Simulation summary

At the B3LYP level, 3C-SiC in F-43m (+1.2% shear strain between [001] and [110]) shows a calculated smallest direct gap of 6.255 eV. Measurements on unstrained SiC (cubic, F-43m) find a smallest direct gap of 6.0 eV (300 K).

According to DFT-PBEsol, GeZn2O3 in Cm has a calculated band gap of 1.30 eV.

At the DFT (LDA) level, ZnCdSeTe in P3m1 shows a shear modulus (Hill average) of 20.42 GPa, a Young's modulus (Hill average) of 54.57 GPa, an elastic constant C11 of 84.26 GPa, an elastic constant C12 of 43.58 GPa and an elastic constant C13 of 35.51 GPa.

According to DFT-PBEsol, LiAuCuAl in F-43m (on the lattice of LiAuAgAl) has a mean distance to the nearest neighbour of 2.723 Å and a mean distance from the Cu site to its 8 nearest neighbours of 2.723 Å.

According to DFT-PBE, TaNbN in P3m1 (remark: doubtful) has a resistivity times mean free path, ρλ (mean over directions) of 10.30 10⁻¹⁶ Ω m² and a resistivity times mean free path, ρλ (along c) of 9.494 10⁻¹⁶ Ω m².

According to DFT-PBEsol, Cs2Ca2Cl5Br in Cmmm has a volume of 31.6 Å³/atom.

According to PET-MAD-S 1.6+D3(BJ) (machine-learned potential), InTaAs2I2 in Pm (at 1 GPa) has a volume of 27.1 Å³/atom.

At the PBE+D4 level, InCu7O4 in C2/m shows a mean electron effective mass of 0.16 m_e.

According to DFT (LDA), SnFe3Ge2 in P-6m2 (no spin) (remark: doubtful: it includes the strain energy of another functional's geometry) has an energy relative to the ferromagnetic start of 271.1 meV per Fe atom.

At the AM05 level, Zn2SeTe in R-3m (remark: doubtful: it includes the strain energy of another functional's geometry) shows a formation energy of -0.25 eV/atom.

At the GLLB-SC level, Sr2InVO6 in Fm-3m shows a mean electron effective mass of 3.32 m_e.

At the bond-order (force field) level, hexagonal CdSe shows a volume of 27.6 Å³/atom. In the lab, CdSe (P63mc) shows a volume of 28.05 Å³/atom (diffraction).